Within LDA, LiHg3 (P63/mmc) is found to have an atomic volume of 19 Å³/atom.

In the lab, Rb2TiCl6 (Fm-3m) shows a volume of 27.13 Å³/atom (diffraction). vacancy-ordered double perovskite rubidium hexachlorotitanate was studied in LDA, where its atomic volume equals 25 Å³/atom.